First-principles data

In experiments on Ag1 F3 Rb1 (I4/mcm), a = 6.339, c = 8.437 Å (tetragonal distorted perovskite, 300 K, powder XRD). When tetragonal Ag1 F3 Rb1 [No. 140] is calculated with PBEsol, the unit-cell parameter a is 6.160 Å and the unit-cell parameter c is 8.646 Å.

When monoclinic Nb1 S8 Sn2 W1 [No. 8] is calculated with PBE+D3(BJ), the unit-cell parameter a is 12.24 Å, the b is 6.827 Å, the unit-cell parameter c is 6.244 Å, the D_calc is 5.220 g/cm^3, the mean nearest-neighbour distance is 2.442 Å and the β (conventional cell) is 110.1 °.

When Sb_Sn in Ti₂CSn MAX phase (1 of 8 replaced) is calculated with PBE, the unit-cell parameter a is 3.177 Å, the unit-cell parameter c is 13.77 Å, the ⟨dNN⟩ (dopant site, 12-fold coordination) is 3.069 Å and the ΔV/V (per-atom volumes) is -0.027 %.

When BaTaO3 [Pm-3m] is calculated with PBE, the unit-cell parameter a is 4.129 Å.

We ran PBE+D3(BJ) on Zn_Al (next to 1 Al and 3 S) in hexagonal Al2 S1 Se1 [No. 187] (1 of 16 replaced) and found that its unit-cell parameter a is 3.661 Å, its unit-cell parameter c is 15.56 Å, its ⟨dNN⟩ (dopant site, 4-fold coordination) is 2.400 Å and its ΔV/V (per-atom volumes) is -1.433 %.

We ran r2SCAN on Ge substituting for As (next to 1 Al and 3 Ga) in Ga2AlSbAs2 [Cm] (8.33% Ge) and found that its unit-cell parameter a is 13.67 Å, its b is 4.100 Å, its unit-cell parameter c is 5.871 Å, its ⟨dNN⟩ (dopant site, 4-fold coordination) is 2.433 Å and its ΔV/V (per-atom volumes) is 0.052 %.

When Sn_Al in aluminium (1 of 27 replaced) is calculated with r2SCAN, the unit-cell parameter a is 4.028 Å, the ⟨dNN⟩ (dopant site, 12-fold coordination) is 2.909 Å and the ΔV/V (per-atom volumes) is 2.555 %.

When TiNbRu2 [Fm-3m] is calculated with PBE, the unit-cell parameter a is 6.255 Å, the D_calc is 9.306 g/cm^3, the mean nearest-neighbour distance is 2.709 Å and the minimum nearest-neighbour distance is 2.709 Å.

Experimentally, Ag2 Ba1 S4 Sn1 (I222) has a = 6.854, b = 7.127, c = 8.117 Å (diffraction, on the paper's own axes) and a density of 5.022 g/cm³ (orthorhombic, X-ray density). We ran PBE on orthorhombic Ag2 Ba1 S4 Sn1 [No. 23] and found that its unit-cell parameter a is 6.851 Å, its b is 7.366 Å, its unit-cell parameter c is 8.312 Å, its D_calc is 4.751 g/cm^3, its mean nearest-neighbour distance is 2.553 Å and its minimum nearest-neighbour distance is 2.430 Å.

When Sb substituting for Te (next to 2 Cd, 1 Mg and 1 Zn) in Mg2Cd4ZnHgTe8 [Imm2] (6.25% Sb) is calculated with PBE, the unit-cell parameter a is 9.305 Å, the b is 9.162 Å, the unit-cell parameter c is 13.12 Å, the ⟨dNN⟩ (dopant site, 4-fold coordination) is 2.782 Å and the ΔV/V (per-atom volumes) is -0.012 %.

When Zr_Ca in rhombohedral Ca2 Ge1 Pd3 [No. 166] (x_Zr = 12.5%) is calculated with r2SCAN, the unit-cell parameter a is 5.582 Å, the unit-cell parameter c is 12.35 Å, the ⟨dNN⟩ (dopant site, 16-fold coordination) is 3.163 Å and the ΔV/V (per-atom volumes) is -1.268 %.

When In2Al2P3As [Pmm2] is calculated with r2SCAN, the unit-cell parameter a is 4.058 Å, the b is 8.093 Å and the unit-cell parameter c is 5.740 Å.

We ran PBEsol on orthorhombic Si2 Ti1 W1 [No. 44] and found that its unit-cell parameter a is 3.085 Å, its b is 7.837 Å, its unit-cell parameter c is 4.766 Å, its D_calc is 8.296 g/cm^3, its mean nearest-neighbour distance is 2.563 Å and its minimum nearest-neighbour distance is 2.560 Å.

We ran PBE on orthorhombic C4 Nb1 W3 [No. 44] and found that its unit-cell parameter a is 2.948 Å, its b is 11.43 Å, its unit-cell parameter c is 5.121 Å, its D_calc is 13.32 g/cm^3, its mean nearest-neighbour distance is 2.204 Å and its minimum nearest-neighbour distance is 2.185 Å.

When Sn_Ti (site 2 of 2) in orthorhombic Hf1 N2 Ti3 [No. 38] (x_Sn = 16.7%) is calculated with r2SCAN, the unit-cell parameter a is 3.091 Å, the b is 6.895 Å, the unit-cell parameter c is 7.690 Å, the ⟨dNN⟩ (dopant site, 3-fold coordination) is 2.438 Å and the ΔV/V (per-atom volumes) is 4.046 %.

When Ti_Al (site 3 of 4) in trigonal Al4 Ga1 In1 N6 [No. 156] (1 of 16 replaced) is calculated with PBE, the unit-cell parameter a is 3.222 Å, the unit-cell parameter c is 15.76 Å, the ⟨dNN⟩ (dopant site, 4-fold coordination) is 1.989 Å and the ΔV/V (per-atom volumes) is 1.044 %.

When cubic Hf3 N4 Nb1 [No. 221] is calculated with PBE, the unit-cell parameter a is 4.513 Å.

We ran PBEsol on Al_Sn in orthorhombic Rh2 Sn1 [No. 62] (1 of 8 replaced) and found that its unit-cell parameter a is 5.479 Å, its b is 4.180 Å, its unit-cell parameter c is 7.985 Å, its ⟨dNN⟩ (dopant site, 10-fold coordination) is 2.661 Å and its ΔV/V (per-atom volumes) is -1.619 %.

We ran PBE on trigonal Cd5 Hg1 S1 Te5 [No. 156] and found that its unit-cell parameter a is 4.607 Å and its unit-cell parameter c is 22.66 Å.

We ran PBEsol on cubic Ba2 O6 Pb1 Zr1 [No. 225] and found that its unit-cell parameter a is 8.451 Å.

We ran PBEsol on TiSn3S6Se2 [Cm] and found that its unit-cell parameter a is 12.35 Å, its b is 7.515 Å and its unit-cell parameter c is 7.178 Å.

When Si_Ge (site 5 of 7) in trigonal C1 Ge7 [No. 156] (1 of 28 replaced) is calculated with PBEsol, the unit-cell parameter a is 3.817 Å, the unit-cell parameter c is 12.69 Å, the average nearest-neighbor distance at the doped site is 1.910 Å and the ΔV/V (per-atom volumes) is -0.539 %.

When S_B (site 2 of 2) in orthorhombic B4 Nb1 Sc1 [No. 47] (1 of 16 replaced) is calculated with PBE, the unit-cell parameter a is 3.134 Å, the b is 3.442 Å, the unit-cell parameter c is 5.442 Å, the ⟨dNN⟩ (dopant site, 3-fold coordination) is 1.984 Å and the ΔV/V (per-atom volumes) is 3.109 %.

Measurements on unstrained Ag1 Zr3 (P4/mmm) find a = 4.566, c = 3.986 Å (diffraction). We ran PBEsol on tetragonal Ag1 Zr3 [No. 123] (with -1% equibiaxial strain applied parallel to (001)) and found that its unit-cell parameter a is 4.301 Å and its unit-cell parameter c is 4.401 Å.